Simulation summary

Formula & Symmetry & Case & Functional & Average volume per atom [Å3/atom] & experiment \\
\hline
GaHf₄Si & I422 & - & HSEsol+SOC & 18.8 & - \\
HfLa₂N & Immm & - & r2SCAN meta-GGA & 26.0 & - \\
Föppl-structure LiO & - & -1% biaxial strain in the (11-20) plane & r2SCAN meta-GGA & 7.8 & unstrained LiO (P63/mmc): volume = 8.37 Å³/atom (diffraction) \\
ordered Sr₀.₇₅Ca₀.₂₅Te & Cmmm & - & DFT (PBEsol) & 34.9 & - \\